Within PBEsol, Ga2CdZr in P4/mmm (1.5 GPa) is found to have a lowest zone-center optical phonon frequency (negative if imaginary) of 115.4 cm^-1.

BaCaZn2Al2 in P-3m1 was studied in PET-OMAD-S (machine-learned potential), where its lowest zone-center optical phonon frequency (negative if imaginary) equals 67.28 cm^-1.

Cu2Ti3 in I4/mmm was studied in optPBE-vdW, where its lowest zone-center optical phonon frequency (negative if imaginary) equals 143.0 cm^-1.

AgEuSF in P4/nmm was studied in PBEsol+SOC, where its magnetic moment equals 1.72 μB per atom.

half-Heusler MgPtSb in F-43m (-0.5% biaxial strain in the (110) plane) was studied in PBEsol, where its cell volume per atom equals 20.5 Å3/atom.

Within HSE06, Sn6Ga2Mn in P-62m (remark: not the ground state) is found to have a DOS within ~0.2 eV of E_F of 0.435 states/eV per atom and a maximum atom-resolved spin moment of 4.341 Bohr magnetons.

Within r2SCAN+rVV10, ordered Sn0.25Si0.75 in Imm2 (uniaxially strained by +1.6% along [001], zero transverse strain) is found to have a strain-induced change in total energy of 2.828 meV atom⁻¹ and a uniaxial stress (tension positive) of 2.417 GPa.

Within MACE-MPA-0 (machine-learned potential), CaMn2Si2N in I4/mmm (remark: not the ground state) is found to have a VRH shear modulus G of 42.95 GPa, a polycrystalline Young's modulus (Hill) of 116.7 GPa, a second-order elastic constant C11 of 138.1 GPa, a second-order elastic constant C12 of 117.6 GPa, a second-order elastic constant C13 of 116.0 GPa and a second-order elastic constant C33 of 359.5 GPa.

In the lab, Ag2HgSnS4 (orthorhombic) shows a band gap of 1.45 eV (77 K). Within B1WC, Ag2HgSnS4 in I-42m is found to have a theoretical band gap E_g of 0.91 eV.

In the lab, ZnCa2N2 (crystalline ZnCa2N2, I4/mmm) shows a band gap of 1.6 eV (powder). Within optB86b-vdW, ZnCa2N2 in C2/m is found to have a theoretical band gap E_g of 0.55 eV.

Within PBEsol, ordered CsMgP0.5Sb0.5 in P4mm is found to have a second-order elastic constant C13 of 11.81 GPa, a second-order elastic constant C33 of 25.48 GPa, a second-order elastic constant C44 of 11.47 GPa, a VRH Poisson's ratio of 0.201, a polycrystalline longitudinal sound velocity of 3.183 km/s and a speed of sound (shear waves, polycrystal) of 1.947 km/s.

BiCuAg in I4mm was studied in optB86b-vdW, where its theoretical band gap E_g equals 0.00 eV.